{"formula": "hexagonal diamond Si", "sg": "P63/mmc", "case": "-3% biaxial strain in the (10-10) plane", "xc": "GFN1-xTB (tight binding)", "E_strain [meV/atom]": 22.54, "average in-plane stress (tensile positive) [GPa]": -5.603}
{"formula": "fluorite-type Ga2Pt", "case": "-1% biaxial strain in the (110) plane", "xc": "DFT (PBE)", "volume per atom [Å3/atom]": 18.1, "lab value": "unstrained Ga2Pt (Fm-3m): volume 17.21 Å³/atom (diffraction)"}
{"formula": "NiP4Si3", "sg": "I-42m, tetragonal", "case": "+2% biaxial strain in the (001) plane", "xc": "PET-MAD-S 1.6+D3(BJ) (machine-learned potential)", "volume per atom [Å3/atom]": 17.3, "lab value": "unstrained NiP4Si3 (I-42m): volume 17.22 Å³/atom (diffraction)"}
{"formula": "MoNTi", "sg": "P3m1, trigonal", "xc": "r2SCAN meta-GGA", "C13 [GPa]": 164.2, "C33 [GPa]": 443.1, "C44 [GPa]": 102.4, "Drude ħω_p (rms average over x, y and z) [eV]": 4.993, "intraband plasma frequency ωp (E ∥ ab) [eV]": 4.867, "unscreened plasma frequency along c [eV]": 5.237}
{"formula": "TiMo", "sg": "Pm-3m", "xc": "DFT (PBEsol)", "volume per atom [Å3/atom]": 15.3}
{"formula": "SbSn", "sg": "I4mm, tetragonal", "xc": "r2SCAN meta-GGA", "bulk resistivity × MFP, basal plane [10⁻¹⁶ Ω m²]": 10.27, "ρλ figure of merit for c-axis transport [10⁻¹⁶ Ω m²]": 88.95}
{"formula": "cristobalite-type BPO4", "sg": "I-4", "xc": "DFT-LDA", "volume per atom [Å3/atom]": 10.1, "lab value": "volume 10.38 Å³/atom (diffraction)"}
{"formula": "sphalerite TeZn", "case": "at 4.5 GPa", "xc": "MS2", "calculated bandgap energy [eV]": 1.95, "lab value": "TeZn (F-43m) at ambient pressure: band gap 2.26 eV (bulk)"}
{"formula": "layered alpha-AlLiO2", "case": "-4.5% uniaxial strain along [0001]", "xc": "rigid-ion Morse (force field)", "min. optical phonon freq. at Γ (imag. as negative) [cm-1]": 341.7}
{"formula": "zinc-blende BP", "sg": "F-43m, cubic", "case": "+1.5% uniaxial strain along [111]", "xc": "HSE06@PBE", "calculated bandgap energy [eV]": 1.93, "lab value": "unstrained BP (F-43m): band gap 2.0 eV (300 K)"}
{"formula": "IMg2P", "sg": "R-3m, rhombohedral", "xc": "DFT (PBEsol)", "C13 [GPa]": 20.97, "C33 [GPa]": 79.92, "C44 [GPa]": 16.10, "Poisson's ratio from the Hill-averaged bulk and shear moduli": 0.266, "speed of sound (longitudinal, polycrystalline) [km s⁻¹]": 4.747, "speed of sound (shear waves, polycrystal) [km s⁻¹]": 2.680}
{"formula": "3C-SiC", "sg": "F-43m", "xc": "revPBE+D3(BJ)", "calculated smallest direct gap [eV]": 4.554, "lab value": "smallest direct gap 6.0 eV (3C, 298 K)"}
{"formula": "LaPb3", "sg": "Pm-3m, cubic", "case": "at 2 GPa", "xc": "PET-OMAD-S (machine-learned potential)", "speed of sound (longitudinal, polycrystalline) [km s⁻¹]": 2.402, "speed of sound (shear waves, polycrystal) [km s⁻¹]": 0.851, "elastic-constant Debye temperature TD [K]": 94.47}
{"formula": "face-centered cubic Ir", "xc": "r2SCAN meta-GGA", "DOS within ~0.4 eV of EF [states/eV per atom]": 0.921}
{"formula": "ScS", "sg": "P63/mmc", "xc": "r2SCAN meta-GGA", "e-ph resistivity at 300 K (I ∥ ab) [uOhm cm]": 34.20, "ρph(300 K) along c [uOhm cm]": 19.69, "e-ph coupling constant": 0.342, "electronic MFP λe (T = 300 K) [nm]": 5.783, "lab value": "ScS (Fm-3m): resistivity 20 μΩ cm (300 K); ScS (rocksalt, Fm-3m): electron–phonon coupling constant 0.61 (ceramic, by McMillan's formula, specific heat with McMillan formula)"}
{"formula": "sphalerite SeZn", "case": "-1% biaxial strain in the (111) plane", "xc": "HSEsol", "calculated smallest direct gap [eV]": 2.400, "lab value": "unstrained SeZn (cubic, F-43m): band gap 2.67 eV (300 K)"}
{"formula": "AlAs2B", "sg": "P-4m2, tetragonal", "case": "+1% uniaxial strain along [100], other dimensions held", "xc": "optB88-vdW", "E_strain [meV/atom]": 0.987, "longitudinal stress in uniaxial tension (+) or compression (−) [GPa]": 1.670}
{"formula": "BN", "sg": "F-43m, cubic", "case": "-2% biaxial strain in the (111) plane", "xc": "DFT-LDA", "directionally averaged hole effective mass (harmonic mean) [m0]": 0.534, "E_strain [meV/atom]": 17.87, "average in-plane stress (tensile positive) [GPa]": -24.43}
{"formula": "Pb3SrTe4", "sg": "Pm-3m, cubic", "xc": "DFT (PBE)", "E_form [eV/atom]": -0.73}
{"formula": "niningerite (MgS)", "case": "at 15 GPa", "xc": "HSE06@PBE", "calculated smallest direct gap [eV]": 6.304}
{"formula": "Cd2STe", "sg": "P-4m2, tetragonal", "xc": "r2SCAN+rVV10", "calculated bandgap energy [eV]": 0.90}
{"formula": "In3Pd2", "sg": "P-3m1, trigonal", "xc": "PET-OMAD-S (machine-learned potential)", "incompressibility [GPa]": 101}
{"formula": "face-centered cubic Pt", "xc": "MACE-MPA-0 (machine-learned potential)", "Hill shear modulus [GPa]": 49.09, "Young's modulus E in the Hill approximation [GPa]": 138.2, "C11 [GPa]": 292.8, "C12 [GPa]": 228.8, "C44 [GPa]": 65.46, "Poisson's ratio from the Hill-averaged bulk and shear moduli": 0.408, "lab value": "shear modulus 60.9 GPa (fcc), Young's modulus 171 GPa (fcc, 293 K, static), C11 346.7 GPa (single crystal, 300 K), C12 245.8 GPa (single crystal, 300 K, inelastic X-ray scattering), C44 76.5 GPa (fcc), Poisson's ratio 0.38 (fcc, commercial purity)"}
{"formula": "Nb2CAs MAX phase", "sg": "P63/mmc", "xc": "PW91", "DOS within ~0.2 eV of EF [states/eV per atom]": 0.361}
{"formula": "Al4AsBi3", "sg": "P-4m2, tetragonal", "xc": "PET-MAD-S 1.6 (machine-learned potential)", "E_form [eV/atom]": -0.11}
{"formula": "rutile O2Sn", "case": "+1.5% biaxial strain in the (001) plane", "xc": "optB86b-vdW", "effective mass of electrons [m0]": 0.17, "lab value": "unstrained O2Sn (P42/mnm): electron mass 0.3 m_e (density-of-states)"}
{"formula": "Ge5Si", "sg": "P3m1, trigonal", "case": "+0.75% biaxial strain in the (11-20) plane", "xc": "rev-vdW-DF2", "E_strain [meV/atom]": 1.106, "average in-plane stress (tensile positive) [GPa]": 1.029}
{"formula": "B1 BrLi", "case": "at 10 GPa", "xc": "DFT (PBEsol)", "Poisson's ratio from the Hill-averaged bulk and shear moduli": 0.265, "speed of sound (longitudinal, polycrystalline) [km s⁻¹]": 5.145, "speed of sound (shear waves, polycrystal) [km s⁻¹]": 2.907, "elastic-constant Debye temperature TD [K]": 382.3, "lab value": "BrLi (Fm-3m) at ambient pressure: Poisson's ratio 0.256 (298 K, isotropic value quoted from compiled elastic data), longitudinal speed of sound 3.62 km/s (at 298 K); BrLi (NaCl structure, Fm-3m) at ambient pressure: Debye temperature 274 K (from elastic constants, near 0 K); BrLi (rock salt, Fm-3m) at ambient pressure: transverse speed of sound 2.059 km/s (300 K, Hill average of single-crystal elastic constants, ultrasonic pulse)"}
{"formula": "antiperovskite InNNi3", "case": "on the lattice of Ni3CdN", "xc": "DFT (PBEsol)", "net magnetic moment μ [μ_B/atom]": 0.00}
{"formula": "Heusler TiRu2Al", "sg": "Fm-3m", "case": "on the lattice of WRu2Al", "xc": "DFT (PBEsol)", "mean Fermi speed [10⁵ m/s]": 3.326}
{"formula": "WRu2Al", "sg": "Fm-3m", "xc": "DFT (PBEsol)", "incompressibility [GPa]": 278}
{"formula": "half-Heusler RhSbTi", "sg": "F-43m, cubic", "xc": "DFT (PBEsol)", "mass density [g/cm3]": 8.107, "⟨dNN⟩ [Å]": 2.627, "a-axis length [Å]": 6.067, "average of the 8 shortest interatomic distances from the Rh site [Å]": 2.627, "lab value": "a = 6.088 Å (MgAgAs type)"}